{"formula": "rhombohedral Ac2S3", "sg": "R-3c", "xc": "DFT-r2SCAN", "bulk modulus [GPa]": 53}
{"formula": "B2 TiZn", "sg": "Pm-3m", "xc": "DFT-r2SCAN", "shear modulus [GPa]": 60, "Young's modulus [GPa]": 155}
{"formula": "zincblende GeSi", "xc": "perturbation theory (r²SCAN)", "electronic permittivity, as AMSET was given it": 13.0}
{"formula": "orthorhombic HoFe6Ga6", "sg": "Immm", "xc": "DFT-r2SCAN", "density [g/cm³]": 8.30, "energy above competing phases [meV/atom]": -14, "states at Fermi level [per eV per atom]": 0.40}
{"formula": "monoclinic As2TeS2", "sg": "C2/m", "xc": "r²SCAN+rVV10", "density [g/cm³]": 4.60, "energy above competing phases [meV/atom]": 45, "cohesive energy [eV/atom]": 3.03}
{"formula": "monoclinic Ca8Ga8O19", "sg": "Cm", "xc": "DFT-r2SCAN", "net moment [μB per atom]": 0.0}
{"formula": "monoclinic Ag2ZnBr2Cl2(10-1) surface", "sg": "C2", "xc": "r²SCAN+rVV10", "surface energy [J/m²]": 0.3}
{"formula": "hexagonal ZrMn6Sn6", "sg": "P6/mmm", "xc": "DFT-r2SCAN", "largest atomic moment [μB]": 3.63, "magnetisation [T]": 0.00, "size of the spin polarisation at Fermi level [%]": 0.00, "lead of parallel spins over the best other order [meV per magnetic atom]": -25, "lab value": "ordered moment 2.11 μB (powder, for Mn, 2 K, neutron diffraction)"}
{"formula": "chalcopyrite CdGeP2", "sg": "I-42d", "case": "carriers: electrons", "xc": "PBEsol, with the gap widened to HSE06's", "electronic permittivity with the gap widened to HSE06's": 10.2, "static permittivity with the gap widened to HSE06's": 12.6}
{"formula": "orthorhombic SrCrO(BO3)", "sg": "Pnma", "xc": "r²SCAN+U", "remark": "the magnetic order is undecided", "net moment [μB per atom]": 0.0}
{"formula": "cubic Co3Al3Si4", "sg": "Im-3m", "xc": "linear response in r²SCAN", "electron-phonon coupling λ": 0.31}
{"formula": "CuGaSe2", "sg": "P-4m2", "xc": "Boltzmann equation in r²SCAN", "share of the lattice thermal conductivity that is tunnelling between modes at 300 K by the Boltzmann equation in r2SCAN [%]": 0.68, "ratio of the best direction's lattice thermal conductivity to the worst's at 300 K by the Boltzmann equation in r2SCAN": 1.31, "lattice thermal conductivity in its worst direction at 300 K by the Boltzmann equation in r2SCAN [W/(m K)]": 7.79, "mean width of the phonons, as a share of their frequency, at 300 K by the Boltzmann equation in r2SCAN [%]": 1.87, "mean lattice thermal conductivity at 300 K by the Boltzmann equation in r2SCAN [W/(m K)]": 9.40}
{"formula": "orthorhombic Li2TiTeO6", "sg": "Pnn2", "xc": "r²SCAN+rVV10", "net moment [μB per atom]": 0.0}
{"formula": "monoclinic Y2IrZn", "sg": "P21/m", "xc": "DFT-r2SCAN", "shear modulus [GPa]": 24, "Young's modulus [GPa]": 66}
{"formula": "orthorhombic Y3CoO6", "sg": "Cmc21", "xc": "r²SCAN+U", "energy of formation [eV per atom]": -3.2}
{"formula": "orthorhombic Sc3SiC3", "sg": "Cmcm", "xc": "DFT-r2SCAN", "energy of formation [eV per atom]": -0.6}